compound & space group & system & theory & remark & volume [Å³/atom] & experiment \\
\hline
Au$_{3}$Ca$_{2}$Ga$_{4}$Ni & P$\bar{4}$m2 & - & HISS & - & 19.5 & - \\
LaOS$_{2}$Sc & P4/nmm & - & vdW-DF-cx & - & 19.8 & - \\
AsMnMo & P4/nmm & uniaxial [100] strain of -3% & PET-OMat-S (machine-learned potential) & - & 15.5 & - \\
C$_{2}$H$_{4}$Sb$_{4}$ & P2$_{1}$/c & -1% (010) biaxial strain & r²SCAN+D3(BJ) & - & 17.6 & - \\
Ca$_{2}$Ga$_{2}$O$_{5}$ & Ima2 & -1% (001) biaxial strain & DFT-PBEsol & - & 11.9 & - \\
KNdO$_{2}$ & R$\bar{3}$m & - & MACE-MPA-0 (machine-learned potential) & - & 18.4 & - \\
Hg$_{4}$Se$_{3}$Te & R3m & -1% (0001) biaxial strain & CHGNet 0.3.0 (machine-learned potential) & - & 32.2 & - \\
Ge$_{3}$Mg$_{2}$ & Pnnm & - & DFT-PBEsol & - & 20.5 & - \\
GeS$_{4}$Sc$_{5}$Se & C2/m & +3.6% (010) biaxial strain & MACE-MPA-0 (machine-learned potential) & - & 21.5 & - \\
Fe2AlB2 & Cmmm & - & DFT-r2SCAN & - & 9.1 & volume = 9.28 Å³/atom (diffraction) \\
ilmenite CdSnO3 & R-3 & +1% uniaxial strain along [11-20] & PET-OMAD-S+D3(BJ) (machine-learned potential) & - & 12.8 & - \\
Rb2MgMnF6 & P4/mmm & +1% biaxial strain in the (001) plane & DFT-HSE06 & not the ground state & 14.7 & - \\
MgY2Ni4Si3 & P-4m2 & - & DFT-r2SCAN & - & 15.4 & - \\
9R-barium metasilicate & - & +0.75% (0001) biaxial strain & DFT-HSE06 & - & 11.9 & - \\
Co$_{3}$Mn$_{5}$Nb$_{3}$Zn & P3m1 & - & PET-OMat-S (machine-learned potential) & - & 12.8 & - \\
AsGa$_{6}$P$_{2}$Sb$_{3}$ & P3m1 & - & SevenNet-l3i5 (machine-learned potential) & - & 25.5 & - \\
CuMnSi$_{4}$Y$_{2}$ & Amm2 & - & PET-OMat-S (machine-learned potential) & - & 17.0 & - \\
Pb$_{7}$STe$_{6}$ & C2/m & - & DFT-PBEsol & - & 32.2 & - \\
Cl (chlorine) & P2$_{1}$/c & - & rev-vdW-DF2 & - & 26.3 & Cl (Cmce): volume = 27.89 Å³/atom (55 K, diffraction) \\
CaGa$_{6}$Pt & P4/mmm & - & DFT-r2SCAN & - & 18.8 & - \\
As$_{3}$Ba$_{7}$N$_{2}$ & I4/mmm & - & DFT-r2SCAN & - & 32.6 & - \\
Sr3V2O8 & R-3m & - & MACE-MPA-0 (machine-learned potential) & - & 14.7 & volume = 14.10 Å³/atom (diffraction) \\
Mg$_{3}$N$_{2}$ (magnesium nitride) & R$\bar{3}$c & - & DFT-r2SCAN & - & 11.9 & - \\
Cd$_{3}$Se$_{2}$Te & P3m1 & - & DFT-HSE06 & - & 31.0 & - \\